DFT results

PET-OMAD-S (machine-learned potential) gives B2 AuMg [Pm-3m] a V/N of 17.2 A^3/atom. Measurements on it find a volume of 17.48 Å³/atom (diffraction). BLYP gives tetragonal PbBi₂Ba [P4/mmm] a V/N of 38.4 A^3/atom. PET-MAD-S 1.6 (machine-learned potential) gives tetragonal Na₄SSe [P4/mmm] a V/N of 24.4 A^3/atom. PET-OMAD-S (machine-learned potential) gives α-caesium lead bromide (under uniaxial strain of -1.5% in the [110] direction) a V/N of 40.4 A^3/atom. When unstrained CsPbBr3 (Pm-3m) is measured, the volume is 40.45 Å³/atom (diffraction). GGA-PBEsol gives brannerite-type zinc metavanadate [C2/m] a V/N of 10.9 A^3/atom. Experimentally, ZnV2O6 (C2) has a volume of 11.07 Å³/atom (diffraction). GGA-PBE predicts that tetragonal NbHfO₄ [I4̄m2] has a V/N of 13.8 A^3/atom. SevenNet-0 (machine-learned potential) predicts that Ti4CN2 [I4/mmm] has a V/N of 11.0 A^3/atom. GGA-PBEsol predicts that tetragonal Al₄Ni [I4/mmm] has a V/N of 14.4 A^3/atom. r²SCAN gives TaVWN3 [Amm2] (at 1.5 GPa) a V/N of 9.9 A^3/atom. RPBE predicts that cubic zirconium(III) nitride has a V/N of 12.3 A^3/atom. In the lab, it shows a volume of 11.99 Å³/atom (diffraction). revTPSS gives monoclinic Lu₂YLaO₆ [Pm] (under uniaxial strain of -2% in the [100] direction) a V/N of 13.2 A^3/atom. MACE-MPA-0 (machine-learned potential) predicts that orthorhombic silicon(IV) oxide (SiO₂) [C222₁] has a V/N of 15.8 A^3/atom. Experiment gives SiO2 (C2221) a volume of 15.08 Å³/atom (diffraction).